Calculated properties

Compound & Space group & Case & Method & Remark & Result & expt. \\
\hline
monoclinic ZrHfO$_{4}$ & C2/m, monoclinic & neutral zirconium vacancy ($\mathrm{V_{Zr}}$), periodic cell with 36 atoms & HSE & - & computed maximum bandgap in the neighbourhood of the Fermi energy 3.289 eV; computed energy separation between the highest filled and lowest empty states 0.918 eV; total spin moment m$_{s}$ of the cell 4 μB; max. atomic spin moment m$_{s}$ 0.648 μB & - \\
monoclinic PtSnS$_{2}$Se$_{2}$ & P2/m, monoclinic & neutral platinum antisite on the selenium site ($\mathrm{Pt_{Se}}$), periodic cell with 24 atoms & r2SCAN+D3(BJ) & - & computed maximum bandgap in the neighbourhood of the Fermi energy 1.006 eV; computed energy separation between the highest filled and lowest empty states 1.006 eV & - \\
trigonal Ag$_{4}$ClI$_{3}$ & P3m1, trigonal & neutral chlorine antisite on the iodine site ($\mathrm{Cl_{I}}$) (site 2 of 3), periodic cell with 32 atoms & HSE06@PBE & - & computed maximum bandgap in the neighbourhood of the Fermi energy 2.195 eV; computed energy separation between the highest filled and lowest empty states 2.195 eV & - \\
cubic ZnO & F$\bar{4}$3m, cubic & - & LDA & - & computed maximum bandgap in the neighbourhood of the Fermi energy 0.861 eV; computed energy separation between the highest filled and lowest empty states 0.861 eV & band gap 3.27 eV (zinc blende) \\
trigonal Mg$_{2}$Br$_{3}$I & P3m1, trigonal & - & PBE0 & - & computed maximum bandgap in the neighbourhood of the Fermi energy 4.766 eV; computed energy separation between the highest filled and lowest empty states 4.766 eV & - \\
4H-ZnS & P63mc & Ga substituting for Zn (site 1 of 2), 1 in 16 & r2SCAN+rVV10 & doubtful: the moment doesn't fit the electron count, so bands are partly filled on this k-mesh & computed maximum bandgap in the neighbourhood of the Fermi energy 1.954 eV; computed energy separation between the highest filled and lowest empty states 0.000 eV & undoped ZnS (4H, P63mc): band gap 3.85 eV \\
trigonal Ga$_{2}$In$_{2}$STe$_{3}$ & P3m1, trigonal & zinc at the indium position ($\mathrm{Zn_{In}}$) (next to 1 In and 3 Te), 1 of 8 replaced & r2SCAN+D3(BJ) & doubtful: the moment doesn't fit the electron count, so bands are partly filled on this k-mesh & computed maximum bandgap in the neighbourhood of the Fermi energy 0.694 eV; computed energy separation between the highest filled and lowest empty states 0.000 eV & - \\
GeSb2Te4 & R3m & - & r²SCAN & - & computed maximum bandgap in the neighbourhood of the Fermi energy 0.209 eV; computed energy separation between the highest filled and lowest empty states 0.209 eV & - \\
tetragonal TiBaO$_{3}$ & P4mm, tetragonal & neutral titanium vacancy ($\mathrm{V_{Ti}}$), periodic cell with 40 atoms & HSE & - & computed maximum bandgap in the neighbourhood of the Fermi energy 2.354 eV; computed energy separation between the highest filled and lowest empty states 0.000 eV; total spin moment m$_{s}$ of the cell 4 μB; max. atomic spin moment m$_{s}$ 0.571 μB & TiBaO3 (P4mm): band gap 3.2 eV (undoped) \\
Ga2SeS & P3m1 & neutral S-on-Se antisite (site 1 of 2), 32-atom cell & HSE06@PBE & - & computed maximum bandgap in the neighbourhood of the Fermi energy 1.890 eV; computed energy separation between the highest filled and lowest empty states 1.890 eV & - \\
rhombohedral TiBi$_{2}$NiS$_{6}$ & R3, rhombohedral & lead at the bismuth position ($\mathrm{Pb_{Bi}}$) (site 2 of 2), 1 of 8 replaced & PBE+U & not the ground state; doubtful: the moment doesn't fit the electron count, so bands are partly filled on this k-mesh & computed maximum bandgap in the neighbourhood of the Fermi energy 0.580 eV; computed energy separation between the highest filled and lowest empty states 0.000 eV & - \\
Mo2S3Se & P-3m1 & neutral Se interstitial, 36-atom cell & B3LYP & - & computed maximum bandgap in the neighbourhood of the Fermi energy 0.675 eV; computed energy separation between the highest filled and lowest empty states 0.675 eV & Mo2S3Se (alloy, P63/mmc): optical gap 1.79 eV (1 layer, photoluminescence) \\
trigonal SiC & P3m1, trigonal & molybdenum at the silicon position ($\mathrm{Mo_{Si}}$) (site 2 of 5), 1 of 20 replaced & LDA & - & computed maximum bandgap in the neighbourhood of the Fermi energy 1.391 eV; computed energy separation between the highest filled and lowest empty states 0.000 eV & undoped SiC (3C): band gap 2.3 eV (indirect; same value listed for 0 K and room temperature) \\
monoclinic Al$_{3}$InAs$_{4}$ & Cm, monoclinic & zinc at the aluminum position ($\mathrm{Zn_{Al}}$) (site 1 of 3), 16.7% Zn substitution & optB86b-vdW & - & computed maximum bandgap in the neighbourhood of the Fermi energy 1.125 eV; computed energy separation between the highest filled and lowest empty states 0.000 eV & - \\
trigonal Zn$_{6}$S$_{5}$Se & P3m1, trigonal & phosphorus at the sulfur position ($\mathrm{P_{S}}$) (site 3 of 5), 1 of 20 replaced & GGA-PBEsol & - & computed maximum bandgap in the neighbourhood of the Fermi energy 1.530 eV; computed energy separation between the highest filled and lowest empty states 0.000 eV & - \\
wurtzite AlAs & P6$_{3}$mc, hexagonal & neutral aluminum vacancy ($\mathrm{V_{Al}}$), periodic cell with 72 atoms & GGA-PBE & - & computed maximum bandgap in the neighbourhood of the Fermi energy 1.526 eV; computed energy separation between the highest filled and lowest empty states 0.000 eV & undoped AlAs (zincblende, F-43m): band gap 2.15 eV (298 K) \\
MgZnO2 & R3m & Ni substituting for Zn, 1 in 7 & HSE03 & doubtful & computed maximum bandgap in the neighbourhood of the Fermi energy 2.618 eV & Mg0.5Zn0.5O (alloy): band gap 4.5 eV (film, metastable solid solution) \\
monoclinic WZrBi$_{2}$O$_{8}$ & C2, monoclinic & neutral bismuth vacancy ($\mathrm{V_{Bi}}$) (site 2 of 2), periodic cell with 24 atoms & GGA-PBEsol & doubtful & computed maximum bandgap in the neighbourhood of the Fermi energy 1.861 eV & - \\
β-GaSe & - & antimony at the selenium position ($\mathrm{Sb_{Se}}$), 1 of 16 replaced & HSE & - & computed maximum bandgap in the neighbourhood of the Fermi energy 1.260 eV; computed energy separation between the highest filled and lowest empty states 0.000 eV & undoped GaSe (P63/mmc): band gap 2.0 eV \\
rhombohedral LaRbO$_{2}$ & R$\bar{3}$m, rhombohedral & - & HSE06@PBE & - & computed maximum bandgap in the neighbourhood of the Fermi energy 5.000 eV; computed energy separation between the highest filled and lowest empty states 5.000 eV & - \\
w-BN & P63mc & - & PBE0@PBE & - & computed maximum bandgap in the neighbourhood of the Fermi energy 7.263 eV; computed energy separation between the highest filled and lowest empty states 7.263 eV & BN (h-BN, P63/mmc): band gap 6.1 eV \\
rhombohedral ZnGeN$_{2}$ & R3m, rhombohedral & neutral interstitial oxygen ($\mathrm{O_{i}}$), -0.8% biaxial epitaxial strain on (0001) (ordered-phase indexing), 28-atom simulation cell & PBE0 & - & computed maximum bandgap in the neighbourhood of the Fermi energy 1.746 eV; computed energy separation between the highest filled and lowest empty states 1.746 eV & undoped ZnGeN2 (Pna21): band gap 3.2 eV \\
orthorhombic Ti$_{2}$ZrPb$_{3}$O$_{9}$ & Pmm2, orthorhombic & - & PBEsol0 & - & computed maximum bandgap in the neighbourhood of the Fermi energy 4.160 eV; computed energy separation between the highest filled and lowest empty states 4.160 eV & - \\
vacancy-ordered double perovskite PtRb$_{2}$Cl$_{6}$ & - & neutral chlorine vacancy ($\mathrm{V_{Cl}}$), periodic cell with 36 atoms & GGA-PBEsol & - & computed maximum bandgap in the neighbourhood of the Fermi energy 0.561 eV; computed energy separation between the highest filled and lowest empty states 0.561 eV & - \\
rhombohedral NbTaLi$_{2}$O$_{6}$ & R3, rhombohedral & neutral lithium antisite on the tantalum site ($\mathrm{Li_{Ta}}$), periodic cell with 40 atoms & GGA-PBE & - & computed maximum bandgap in the neighbourhood of the Fermi energy 3.373 eV; computed energy separation between the highest filled and lowest empty states 0.017 eV & - \\
orthorhombic TiO$_{2}$ & C222$_{1}$, orthorhombic & - & GGA-PBE & - & computed maximum bandgap in the neighbourhood of the Fermi energy 3.286 eV; computed energy separation between the highest filled and lowest empty states 3.286 eV & TiO2 (phase not stated): band gap 3.1 eV (298 K) \\
monoclinic Pb$_{2}$TeO$_{5}$ & C2/c, monoclinic & neutral tellurium antisite on the lead site ($\mathrm{Te_{Pb}}$), periodic cell with 32 atoms & HSE06@PBE & - & computed maximum bandgap in the neighbourhood of the Fermi energy 1.856 eV; computed energy separation between the highest filled and lowest empty states 1.856 eV & - \\
rhombohedral Mg$_{2}$GeHfO$_{6}$ & R3, rhombohedral & neutral magnesium vacancy ($\mathrm{V_{Mg}}$) (site 2 of 2), periodic cell with 40 atoms & LDA & - & computed maximum bandgap in the neighbourhood of the Fermi energy 3.938 eV; computed energy separation between the highest filled and lowest empty states 0.000 eV & - \\
triclinic GeSi$_{2}$ & P1, triclinic & tin at the silicon position ($\mathrm{Sn_{Si}}$) (site 2 of 8), 1 of 16 replaced & HSE06@PBE & - & computed maximum bandgap in the neighbourhood of the Fermi energy 0.915 eV; computed energy separation between the highest filled and lowest empty states 0.915 eV & - \\
trigonal Zn$_{6}$Te$_{5}$Se & P31m, trigonal & - & rev-vdW-DF2 & - & computed maximum bandgap in the neighbourhood of the Fermi energy 0.984 eV; computed energy separation between the highest filled and lowest empty states 0.984 eV & - \\
tetragonal ordered ZnS₀.₂₅Se₀.₂₅Te₀.₅ & P4̄2m & neutral selenium-site vacancy, simulation box of 32 atoms & HSE06@PBE & - & computed maximum bandgap in the neighbourhood of the Fermi energy 2.225 eV; computed energy separation between the highest filled and lowest empty states 2.225 eV & - \\
CdIn2Se4 & P-42m & - & LDA & - & computed maximum bandgap in the neighbourhood of the Fermi energy 0.740 eV; computed energy separation between the highest filled and lowest empty states 0.740 eV & band gap 1.55 eV (photocurrent spectral response in a photoelectrochemical cell) \\